1. CdSc2O4 (I-4): DFT (PBE) (remark: doubtful) directional harmonic mean hole mass ⟨1/m_h*⟩⁻¹ 3.995 m_0
2. SnF2Br2 (Cmmm), +2.4% biaxial strain in the (010) plane: r2SCAN+D3(BJ) maximum distance from Sn to its first-shell neighbors 2.139 Å, strain along the (010) plane normal -0.641 %
3. TiWAl6 (P4/mmm): PET-OMAD-S (machine-learned potential) ΔH_f -0.28 eV per atom
4. Zr3GeO8 (Immm): DFT (PBE) lowest q = 0 optical phonon frequency ν_opt (minus sign if imaginary) 57.94 cm⁻¹
5. Y3AlN4 (Pm-3m): SevenNet-l3i5 (machine-learned potential) G_Hill 102.8 GPa, E_VRH 253.7 GPa, elastic constant C11 286.3 GPa, elastic constant C12 95.27 GPa, elastic constant C44 108.0 GPa
6. TaWMoN3 (R3), +1.5% biaxial strain in the (0001) plane, other dimensions held: PET-MAD-S 1.6 (machine-learned potential) strain energy per atom 9.240 meV/atom, direction-averaged in-plane stress σ_ip (positive for tension) 9.300 GPa
7. GaAlB2N4 (P3m1): HSE06@PBE computed lowest direct bandgap 4.231 eV
8. AgAuTe (Cmcm): optB88-vdW (remark: doubtful: it relaxed to a cell whose proportions differ from the given one's by over 8%) volume 25.0 Å³ per atom
9. TiSTe, sheet, +3% uniaxial strain along a shortest lattice vector: PET-OMat-S (machine-learned potential) strain energy per atom 4.388 meV/atom, uniaxial membrane stress (negative in compression) 1.267 N/m
10. cubic perovskite SrRuO3: DFT (PBEsol) density of electronic states g(E) within roughly 0.2 eV on either side of the Fermi level 0.567 states/eV per atom, spin polarisation near the Fermi level 7.67 %
11. SnBiSbTe4, two-dimensional structure, +1% biaxial strain in its plane: DFT (PBEsol) strain energy per atom 1.383 meV/atom, mean in-plane 2D stress (positive = tensile) 0.955 N/m
12. orthorhombic tridymite (SiO2) (C2221): GLLB-SC average electron effective mass 0.59 m_0; vs experiment: SiO2 (amorphous): electron mass = 0.5 m_e (film, tunnelling effective mass, thermally grown thin oxide, Fowler-Nordheim tunnelling)
13. Ba3ZrRuSnO9 (Amm2): DFT (PBEsol) (remark: doubtful: it includes the strain energy of another functional's geometry) ΔH_f -2.52 eV per atom
14. Pb3HfTi2O9 (Pmm2): DFT (PBE) computed VBM–CBM gap 2.14 eV
15. CaLi2Si2 (I4/mmm), at 6 GPa: BLYP density of electronic states g(E) within roughly 0.2 eV on either side of the Fermi level 0.281 states/eV per atom
16. MnFePt6 (Fm-3m): DFT (r2SCAN) K_0 235 GPa
17. Na4AgAlSn2 (C2/m): PET-OMAD-S (machine-learned potential) lowest q = 0 optical phonon frequency ν_opt (minus sign if imaginary) 50.31 cm⁻¹
18. LiMn2O3 (C2/c), +3% biaxial strain in the (100) plane: r2SCAN+rVV10 (remark: not the ground state) volume 9.6 Å³ per atom
19. SiGe (R-3m), +0.5% biaxial strain in the (0001) plane: GFN1-xTB (tight binding) volume 23.3 Å³ per atom
20. InGaO3 (Cm), -3% biaxial strain in the (100) plane: MACE-MPA-0 (machine-learned potential) volume 12.4 Å³ per atom; vs experiment: unstrained InGaO3 (P63/mmc): volume = 11.42 Å³/atom (diffraction)
21. ReRu9 (P-6m2), -0.5% biaxial strain in the (0001) plane: MACE-MPA-0 (machine-learned potential) strain energy per atom 1.659 meV/atom, direction-averaged in-plane stress σ_ip (positive for tension) -3.842 GPa
22. NaCl-type LuS: optB88-vdW density of electronic states g(E) within roughly 0.2 eV on either side of the Fermi level 0.413 states/eV per atom, mean Fermi velocity ⟨v_F⟩ 9.583 10⁵ m/s, G_Hill 47.86 GPa, E_VRH 125.8 GPa, elastic constant C11 285.9 GPa, elastic constant C12 26.49 GPa
23. GeBiGaS4 (I-4m2): DFT (LDA) ΔH_f -0.34 eV per atom
24. PHF2 (P212121), -1.5% biaxial strain in the (001) plane: r2SCAN+D3(BJ) (remark: doubtful) average electron effective mass 0.73 m_0
25. CdHgSeTe (R3m), +3% biaxial strain in the (0001) plane: PET-MAD-S 1.6 (machine-learned potential) (remark: without LO-TO splitting) top zone-centre optical mode 152 cm⁻¹
26. MgCd2STe2 (Imm2), +3% biaxial strain in the (100) plane, other dimensions held: DFT (PBE) (remark: doubtful) mean electronic dielectric constant ε_∞ 7.438, polarization-averaged long-wavelength refractive index 2.727
27. Hf3W3C5 (Cm), +1.5% biaxial strain in the (001) plane, other dimensions held: r2SCAN+SOC density of electronic states g(E) within roughly 0.4 eV on either side of the Fermi level 0.359 states/eV per atom
28. Ag4PdNiSn2 (Pm), +2% biaxial strain in the (001) plane: DFT (PBEsol) maximum distance from Sn to its first-shell neighbors 3.133 Å, strain along the (001) plane normal -2.310 %
29. Si3Ge5 (Cm), +1.5% biaxial strain in the (001) plane: DFT (r2SCAN) volume 22.1 Å³ per atom
30. Li2Mg4CoAu (R-3m), +2.4% uniaxial strain along [0001]: DFT (PBEsol) volume 16.6 Å³ per atom
31. ordered Sn0.25Ge0.375Si0.375 (Pm), -2.4% biaxial strain in the (001) plane: PET-OMAD-S (machine-learned potential) volume 23.6 Å³ per atom
32. RuCo (P3m1), +2% biaxial strain in the (0001) plane: DFT (PBEsol) magnetic moment 0.56 Bohr magnetons per atom